Calculated properties

Crystal  Space group  System  Theory  Remark  Work function [eV]  experiment
Cu₂Ni  P-3m1, #164  (10-11) surface, t_film = 10.2 Å  mBEEF  -  5.0  -
CuIn₂La  -  (001) slab, thickness ≈ 11 Å, indices referred to the ordered cell, Al substituted for the outermost In  DFT-PBEsol  -  4.0  -
RuTlOCl4  -  S substituting for Cl in a sheet, 1 in 16  DFT-PBEsol  doubtful  6.4  -
CLa₃Sb  P6₃/mmc, #194  (10-10) surface, t_film = 12.1 Å  r2SCAN+SOC  -  3.0  -
Ag₂HfTi  P4mm, #99  (110) surface, t_film = 9.4 Å  r2SCAN+SOC  -  4.3  -
GaMnRh₂  Fm-3m, #225  (110) surface, t_film = 10.6 Å  DFT (LDA)  -  4.8  -
AgCu8  R-3  (10-11) surface, 7.6 Å film  DFT-r2SCAN  -  4.4  -
Pt₅Ti₄Zn  P4/mmm, #123  (101) surface, t_film = 11.1 Å  DFT-HSE06  -  4.1  -
AtFPb  -  Ag_Pb center in a sheet, sublattice concentration 1/8  DFT-HSE06  doubtful  6.0  -
BPd₆Y₂  R-3m, #166  (0001) surface, t_film = 9.3 Å  DFT-PBEsol  -  4.4  -
LaMnSi  P4/nmm, #129  (100) surface, t_film = 6.0 Å  DFT-PBEsol  -  2.8  LaMnSi (P4/nmm): work function 3.2 eV
La₈PdSn₂  -  (001) slab, ~13 Å thick, indexed on the ordered crystal's axes  rMS-RPBEl  -  2.8  -
GeMnZr  -  (001) slab, thickness ≈ 14 Å, indices referred to the ordered cell, Hf substituted for the outermost Zr  DFT-HSE06  doubtful  3.4  -
AgInSn₃  C2/m, #12  (100) surface, t_film = 9.2 Å  DFT (LDA)  -  4.2  -
Ag₄Au  -  (10-11) slab, ~10 Å slab cut parallel to {733} of the cubic parent structure, with In occupying the outermost Ag sites  DFT-PBEsol  -  4.4  -
CV₃  Pmmn, #59  (100) surface, t_film = 6.2 Å  r2SCAN+D3(BJ)  -  4.5  -
Zr8Au  I4/mmm  (100) surface, 9.5 Å film  HISS  -  3.4  -
AuCuNi₂  P4mm, #99  (110) surface, t_film = 3.8 Å  DFT-r2SCAN  doubtful  5.0  -
WAl  -  (001) film, about 12 Å thick ({100} on the underlying cubic axes)  DFT-r2SCAN  -  3.6  -
Cl₂Lu₂Pb  R-3m, #166  nanosheet, 3 layers thick  r2SCAN+rVV10  -  3.4  -
AlMgNiRu  F-43m, #216  (110) surface, t_film = 4.2 Å  DFT-r2SCAN  -  4.0  -
NbPt3Al2  P4/mmm  (101) surface, 10.9 Å film  DFT-HSE06  -  4.5  -
GeMn₂  -  (10-10) slab, roughly 14 Å in thickness, outermost Mn sites occupied by Fe  DFT-HSE06  doubtful  4.5  -
Co₂P₂Zr  -  (100) slab, thickness ≈ 7 Å, indices referred to the ordered cell, Cu substituted for the outermost Co  HSE12  doubtful  4.6  -
GaV₂  -  (110) slab, thickness t ≈ 11 Å  DFT-r2SCAN  -  4.7  -
Ga₄Ni₃Sr₃  R3m, #160  (11-20) surface, t_film = 10.3 Å  r2SCAN+rVV10  -  3.1  -
Co₂Fe  C2/m, #12  (001) surface, t_film = 11.9 Å  DFT-HSE06  -  3.8  -
Nb₅Te₄  I4/m, #87  (110) surface, t_film = 7.3 Å  SOGGA  -  3.7  -
L12 Ni₃Si  -  (311) surface, t_film = 5.2 Å  r2SCAN+rVV10  -  4.7  -
Al₂B₂Co₃  Cmmm, #65  (100) surface, t_film = 7.3 Å  BEEF-vdW  doubtful: the cell's symmetry or starting geometry may have kept it from a lower structure  5.0  -
Co3Si  I4/mmm  (100) surface, 5.3 Å film  DFT-PBEsol  -  4.9  -
Co  -  (0001) film, about 10 Å thick, with Rh for the outermost Co  DFT (LDA)  -  5.6  -